Task: estimate the a hydrogen-like model (on r²SCAN's band mass) result for Be at an interstitial site in ordered Sn$_{0.75}$Ge$_{0.25}$O$_{2}$ [Immm, orthorhombic] (remark: a hydrogen-like estimate).
Answer: donor ionization energy ΔE$_{D}$ from the conduction band edge 0.02 eV and depth ΔE of the deepest defect level from the closer of E$_{c}$ and E$_{v}$ 0.08 eV

Q: What does DFT (PBEsol) give for HfNb4Sb4 [I4/m]?
A: The theoretical density is 9.07 g cm⁻³, the energy above the convex hull of competing phases is 49 meV/atom and the Fermi-level density of states is 0.43 per eV per atom.

Q: What does r2SCAN meta-GGA give for Ni at an interstitial site in G-lanthanum disilicate?
A: The interstitial nickel binding energy is -3.08 eV, the volume occupied by a single inserted Ni atom is 3.0 Å³ and the change in the cell's net magnetic moment due to a single nickel interstitial is 0.00 μ_B.

As measured, Ca2Ir2Si (C2/c) has a volume of 20.21 Å³/atom (diffraction).
Task: estimate the r2SCAN meta-GGA result for Ca$_{2}$Ir$_{2}$Si [C2/c, monoclinic].
Answer: mean atomic volume 20.2 Å3/atom

Q: What does r²SCAN+rVV10 give for a NbGaGe(131) slab [Cmcm, orthorhombic]?
A: The work function Φ is 4.38 eV.

Task: estimate the HSE06 hybrid DFT result for Cu$_{2}$GaBO$_{4}$ [I$\bar{4}$, tetragonal].
Answer: calculated VBM–CBM gap 1.55 eV

Q: What does r²SCAN, against HSE06's band edges give for Ga-site Cr in ordered AgGaSe$_{0.5}$S$_{1.5}$ [C2, monoclinic]?
A: The donor ionization energy ΔE$_{D}$ from the conduction band edge is 1.34 eV, the defect acceptor level above the valence band edge is 1.57 eV and the depth ΔE of the deepest defect level from the closer of E$_{c}$ and E$_{v}$ is 0.69 eV.

Q: What does r2SCAN meta-GGA give for SrAu2Al5 [Immm]?
A: The mean atomic volume is 19.5 Å3/atom.

Q: What does r2SCAN meta-GGA give for Zr$_{2}$MnFe$_{3}$ [R$\bar{3}$m, rhombohedral]?
A: The heat of formation is -0.19 eV atom⁻¹.

Task: estimate the r2SCAN meta-GGA result for a neutral vacancy on the Ca sublattice in SrCaSn [Pnma, orthorhombic] (remark: unsure).
Answer: change in net magnetic moment per vacancy 0.00 μ_B

Task: estimate the r²SCAN+rVV10 result for bismuth sulfate [C2/c, monoclinic].
Answer: incompressibility 51 GPa

Task: estimate the the study of a defect (r²SCAN, against HSE06's band edges) result for Ni on Al's site in InAl3As4 [P-43m].
Answer: ΔE$_{f}$ of the defect at midgap under optimal growth conditions for its formation 1.33 eV

Q: What does the study of doping limits (r²SCAN+rVV10, against HSE06's band edges) give for ordered Cd$_{0.8}$Zn$_{0.2}$S [I$\bar{4}$m2, tetragonal]?
A: The n-type pinning energy below the CBM is -0.58 eV and the p-type doping limit relative to the valence band maximum is -0.06 eV.

Task: estimate the r2SCAN meta-GGA result for a Zr$_{5}$Sn$_{3}$S(11$\bar{2}$2) slab [P6$_{3}$/mcm, hexagonal].
Answer: γ$_{surf}$ 1.43 J/m2

Q: What does r2SCAN meta-GGA give for ErMnNi4 [F-43m]?
A: The modulus of elasticity in shear is 65 GPa and the elastic modulus (E) is 170 GPa.

Task: estimate the r²SCAN+rVV10 result for copper tantalum telluride [I$\bar{4}$2m, tetragonal].
Answer: theoretical density 6.89 g cm⁻³, energy above the convex hull of competing phases 222 meV/atom and E$_{coh}$ per atom 3.92 eV atom⁻¹